Simulation summary

When AlAs<sub>4</sub>BGa<sub>2</sub> [P3m1] (uniaxial strain ∥ [1-100]: -1.5%) is calculated with PET-OMAD-S (machine-learned potential), the V/N is 20.3 Å³ per atom.
When CuAu-ordered In<sub>0.5</sub>Ga<sub>0.5</sub>P [P-4m2] is calculated with GFN1-xTB (tight binding), the V/N is 24.1 Å³ per atom.
We ran PBEsol on ordered Cd<sub>0.5</sub>Hg<sub>0.5</sub>S<sub>0.5</sub>Se<sub>0.5</sub> [P3m1] and found that its lowest zone-centre optic mode frequency (negative when imaginary) is 26.84 cm^-1.
We ran PET-OMat-S (machine-learned potential) on CoGe<sub>2</sub>Ni<sub>3</sub>Si<sub>2</sub> [Pm] and found that its E<sub>f</sub> is -0.38 eV per atom.
We ran PBE+D3(BJ) on Br<sub>2</sub>CuO<sub>2</sub>Sr<sub>2</sub> [I4/mmm] (biaxially strained by +1.2% in the (100) plane) and found that its V/N is 19.8 Å³ per atom. When unstrained Br2CuO2Sr2 (I4/mmm) is measured, the volume is 19.50 Å³/atom (diffraction).
We ran PBEsol on a sheet of SnSSe (on the lattice of WSSe) and found that its density of states within about 0.2 eV of the Fermi energy is 0.628 states/eV per atom.
We ran PBE+D3(BJ) on ordered TiS<sub>0.5</sub>Se<sub>1.5</sub> [P3m1] and found that its elastic stiffness coefficient c<sub>33</sub> is 56.25 GPa and its elastic stiffness coefficient c<sub>44</sub> is 21.11 GPa.
When ordered Hf<sub>0.25</sub>Zr<sub>0.25</sub>Ti<sub>0.5</sub>N [R3m] (biaxially strained by +2% in the (0001) plane) is calculated with PBE, the density of states within about 0.2 eV of the Fermi energy is 0.366 states/eV per atom, the strain energy E<sub>s</sub> is 12.03 meV atom⁻¹ and the mean in-plane stress σ<sub>∥</sub> (positive = tensile) is 8.888 GPa.